Calculated properties

Formula & Space group & System & Theory & Remark & Result & measured \\
\hline
Ni$_{3}$Ga$_{4}$Si$_{3}$ & #229 & - & DFT-r2SCAN & - & volume 14.0 Å³ per atom & - \\
La$_{2}$O$_{2}$(SO$_{4}$) (lanthanum oxysulfate) & #15 & - & DFT-r2SCAN & without LO-TO splitting & highest zone-center phonon 1147 cm⁻¹ & - \\
K2PaNbO6 & Fm-3m & - & r2SCAN+rVV10 & - & density 5.72 g/cm³; energy above competing phases 9 meV/atom; cohesive energy 6.33 eV/atom & - \\
Li$_{12}$RaHg & #226 & - & DFT-r2SCAN & - & calculated band gap 0.00 eV & - \\
AgZnAl & P-3m1 & - & DFT-r2SCAN & - & formation energy 0.00 eV per atom & - \\
Na$_{4}$HgP$_{2}$ & #166 & - & r2SCAN+rVV10 & - & static dielectric constant 8.6 & - \\
CaMg$_{3}$Zn$_{2}$As$_{4}$ & #164 & - & DFT-r2SCAN & - & density 4.32 g/cm³; cohesive energy 2.96 eV/atom & - \\
Na$_{2}$SiH$_{6}$ & #164 & - & DFT-HSE06 & - & calculated least direct gap 2.52 eV & - \\
SrLa$_{4}$Cd$_{2}$ & #139 & - & isotropic Eliashberg theory in PBEsol & - & superconducting temperature by isotropic Eliashberg theory 5.6 K & - \\
Ga(NH$_{3}$)$_{2}$F$_{3}$ & #12 & - & the Bethe-Salpeter equation for an X-ray absorption spectrum (on r2SCAN's bands) & - & cross-section at the first peak of the N K edge by the Bethe-Salpeter equation 4.054 Mb & - \\
LiN3 & I-4m2 & - & at 0 K, r2SCAN & - & largest clamped Pockels coefficient r 4.25 pm/V; largest clamped n³r 17.2 pm/V; clamped n³r over the permittivity along the field in the best direction 5.01 pm/V & - \\
RbSbF$_{4}$ & #11 & - & DFT-HSE06 & - & volume 21.0 Å³ per atom & - \\
SrNbO$_{3}$ & #62 & - & DFT-r2SCAN & - & formation energy -3.10 eV per atom & - \\
filled skutterudite LaFe$_{4}$Sb$_{12}$ & - & - & DFT-r2SCAN & - & magnetic moment 0.00 μB per atom & - \\
Na$_{2}$Tl$_{2}$SiSe$_{4}$ & #15 & - & r2SCAN+rVV10 & - & volume 27.3 Å³ per atom & - \\
dolomite-type barium titanium borate & - & - & DFT-r2SCAN & without LO-TO splitting & highest zone-center phonon 1233 cm⁻¹ & - \\
Cs2NaNbS4 & I-42m & - & r2SCAN+rVV10 & - & density 3.39 g/cm³; energy above competing phases 66 meV/atom; cohesive energy 4.12 eV/atom & - \\
LiNbF$_{6}$ (lithium hexafluoroniobate) & #148 & - & DFT-r2SCAN & - & density 3.33 g/cm³; energy above competing phases -84 meV/atom; cohesive energy 5.04 eV/atom & - \\
Na2CuP & Cmcm & - & rev-vdW-DF2 & - & volume 19.5 Å³ per atom & volume 20.05 Å³/atom (diffraction) \\
rock-salt NbC & Fm-3m & - & r2SCAN+rVV10, Reuss's bound at 300 K & - & Reuss bulk modulus at 300 K by r2SCAN 305.8 GPa & bulk modulus 320 GPa (298 K, isothermal) \\
2H-LiNbS$_{2}$ & - & - & DFT-HSE06 & - & calculated least direct gap 1.98 eV & - \\
Cs$_{2}$TlIrBr$_{6}$ & #225 & element: Cs & r2SCAN, harmonic & - & root-mean-square displacement of Cs along one axis at 298 K by r2SCAN 0.215 Å & - \\
C16 Zr$_{2}$Ni & - & - & DFT-PBEsol & - & resistivity at 300 K of a square wire 8 nm wide 79.1 μΩ cm & - \\
cubic aluminum nitride & #216 & - & DFT-r2SCAN & - & density 3.26 g/cm³; energy above competing phases 24 meV/atom; cohesive energy 5.80 eV/atom & AlN (P63mc): density 3.3 g/cm³ (ceramic, 99% purity), cohesive energy 1113 kJ/mol (heats of formation) \\
MgSn(BO$_{3}$)$_{2}$ & #148 & - & DFT-r2SCAN & - & formation energy -2.52 eV per atom & - \\
GaSiS & #166 & - & a calculation of effective masses (r2SCAN on HSE06's structure, without spin-orbit coupling) & - & mean mass of the heavier carrier in r2SCAN 0.48 mₑ & - \\
In2Se3 & Cc & - & DD-r2SCANH with spin-orbit coupling & - & calculated band gap 1.73 eV & In2Se3 (alpha (3R), rhombohedral layered, R3m): band gap 1.25 eV (300 K, scanning tunnelling spectroscopy) \\
NaNbO2F2 & Pc & - & GW (G₀W₀@r2SCAN) & - & calculated band gap 5.48 eV & - \\
LiSc2O3 & I41/amd & - & DFT-r2SCAN & - & least plasma energy over polarisations 3.01 eV; share of sunlight that a flat surface absorbs 38 %; plasmonic quality −ε1/ε2 at 633 nm 2.18; reflectance at 633 nm 67 %; transmittance of daylight through a film 10 nm thick 89 %; contrast of the reflectance between polarisations at 633 nm 11 points & - \\
PbIBr (lead bromide iodide) & #31 & - & rev-vdW-DF2 & - & volume 37.2 Å³ per atom & - \\
Rb$_{2}$Sr$_{2}$W$_{3}$O$_{12}$ & #148 & - & DFT-r2SCAN & - & magnetic moment 0.00 μB per atom & - \\
PdPtCuGa & P4/nmm & - & phonons alone in r2SCAN, at 300 K & - & mean free path of electrons at 300 K in r2SCAN 20.0 nm & - \\